Computed values

Formula & Space group & System & Functional & Remark & Result & experiment \\
\hline
Li$_{2}$Ga$_{2}$Se$_{3}$Te & C2 & +2% biaxial strain parallel to (010) & DD-r²SCANH+SOC & - & theoretical E$_{g}$ 3.21 eV & - \\
Pt$_{2}$Ge & P6$_{3}$/mmc & - & LDA & - & electronic DOS in a window of about ±0.2 eV centered on the Fermi energy 0.478 states/eV per atom & - \\
SrCaTiPtO$_{6}$ & I$\bar{4}$ & - & r²SCAN0 & - & theoretical E$_{g}$ 3.67 eV & - \\
Nb$_{4}$Ti$_{2}$Mo$_{3}$ & P$\bar{3}$m1 & - & optB86b-vdW & - & electronic DOS in a window of about ±0.2 eV centered on the Fermi energy 1.198 states/eV per atom & - \\
TiNbMoGe & P4mm & - & MS0 & - & theoretical E$_{g}$ 0.00 eV & - \\
CdZn$_{4}$S$_{3}$Se$_{2}$ & R3m & - & MACE-MPA-0 (machine-learned potential) & - & isotropic shear modulus μ (Hill approximation) 24.82 GPa; Young's modulus E in the Hill approximation 65.29 GPa; c$_{11}$ 93.03 GPa; c$_{12}$ 44.62 GPa; c$_{13}$ 35.44 GPa; c$_{33}$ 113.5 GPa & - \\
ordered Ga$_{0.5}$Al$_{0.5}$As & P3m1 & +1% biaxial strain parallel to (0001) & PET-MAD-S 1.6 (machine-learned potential) & - & strain energy 2.223 meV/atom; average in-plane stress (tensile positive) 1.531 GPa & - \\
ReO3-type WO$_{3}$ & - & +1.2% biaxial strain parallel to (111) & DD-PBE0 & - & theoretical minimum direct band gap 2.480 eV & unstrained WO3 (P21/c): smallest direct gap = 3.5 eV (direct optical gap, photoelectrochemical) \\
Zr$_{6}$GaSi & Pm$\bar{3}$ & - & PET-OMat-S (machine-learned potential) & - & lowest q = 0 optical phonon frequency ν$_{opt}$ (minus sign if imaginary) 97.77 cm^-1 & - \\
Be2Cd3STe4 & Imm2 & - & HSE06 & - & theoretical minimum direct band gap 1.835 eV & - \\
AuCN & R3m & - & rVV10 & without LO-TO splitting & top zone-centre optical mode 2173 cm^-1 & AuCN (P6mm): highest zone-centre phonon = 2236 cm⁻¹ (powder, infrared spectroscopy) \\
TiZnIn$_{2}$ & P4/mmm & at the lattice parameters of ScZnIn$_{2}$ & PBEsol & - & ρ$_{0λ}$ along c 17.52 10⁻¹⁶ Ω m² & - \\
YRu$_{2}$Cu$_{2}$C & P4/mmm & - & SevenNet-0 (machine-learned potential) & - & average volume per atom 14.7 Å3/atom & - \\
Gd3ScO & Pm-3m & -2.4% biaxial strain in the (001) plane & rMS-RPBEl & not the ground state & theoretical E$_{g}$ 0.00 eV & - \\
Hf$_{2}$WN & Immm & - & LDA & - & average volume per atom 15.2 Å3/atom & - \\
MgInGaO$_{4}$ & R3m & -3% (0001) biaxial strain, out-of-plane dimension fixed & r2SCAN & - & strain energy 29.70 meV/atom; average in-plane stress (tensile positive) -14.23 GPa & - \\
ordered SrSe$_{0.25}$Te$_{0.75}$ & Cmmm & at the lattice parameters of Ba$_{4}$SeTe$_{3}$ & PBEsol & without LO-TO splitting & top zone-centre optical mode 134 cm^-1 & - \\
Ni$_{2}$Ge & Pmmn & - & LDA (VWN) & - & electronic DOS in a window of about ±0.2 eV centered on the Fermi energy 0.409 states/eV per atom & - \\
WRh & Pmma & - & PBEsol+SOC & without LO-TO splitting & top zone-centre optical mode 224 cm^-1 & - \\
Ge$_{2}$Si$_{3}$C$_{3}$ & P3m1 & +4.5% [11$\bar{2}$0]/[1$\bar{1}$00] shear strain & r²SCAN+SOC & - & electronic DOS in a window of about ±0.2 eV centered on the Fermi energy 0.217 states/eV per atom; strain energy 9.349 meV/atom; stress in shear 5.141 GPa & - \\
FePd$_{3}$ & P4/mmm & - & PBEsol+SOC & - & theoretical E$_{g}$ 0.00 eV & FePd3 (Pm-3m): band gap = 0 eV (a metal, no gap) \\
CuS & Pmmn & - & LDA & - & theoretical E$_{g}$ 0.00 eV & - \\
RbYRuH$_{6}$ & F$\bar{4}$3m & - & r2SCAN & - & electron effective mass m* 0.88 m_0 & - \\
SrCaSi4 & I-4m2 & - & LDA & - & average volume per atom 20.5 Å3/atom & - \\
NiCu$_{2}$Pt & P4/mmm & - & PBEsol & - & compression modulus 214 GPa & - \\
MoPt & P4/mmm & - & HSE06 & - & electronic DOS in a window of about ±0.2 eV centered on the Fermi energy 0.671 states/eV per atom; mean Fermi velocity ⟨v$_{F}$⟩ 5.311 10⁵ m/s & - \\
LaHI2 & R3m & - & RPA@r²SCAN & - & E$_{form}$ -1.58 eV/atom & - \\
TiAuZn2 & F-43m & - & SCAN+rVV10 & - & theoretical E$_{g}$ 0.00 eV & - \\
Cd$_{3}$Ga$_{3}$As$_{3}$SeS$_{2}$ & Cm & - & SevenNet-0 (machine-learned potential) & - & isotropic shear modulus μ (Hill approximation) 16.77 GPa; Young's modulus E in the Hill approximation 45.20 GPa; Poisson's ratio ν$_{H}$ in the Hill approximation 0.347; polycrystalline longitudinal sound velocity 3.797 km s⁻¹; aggregate shear-wave velocity V$_{S}$ 1.835 km s⁻¹; elastic Debye temperature θ$_{D}$ 208.9 K & - \\
Al3B2P5 & R3m & - & TASK & - & electron effective mass m* 0.34 m_0 & - \\
HfAuAl & P$\bar{6}$2m & - & PBEsol & - & E$_{form}$ -0.61 eV/atom & - \\
Ti$_{2}$W$_{3}$C$_{2}$N$_{3}$ & P$\bar{6}$m2 & - & r2SCAN & - & average volume per atom 10.2 Å3/atom & - \\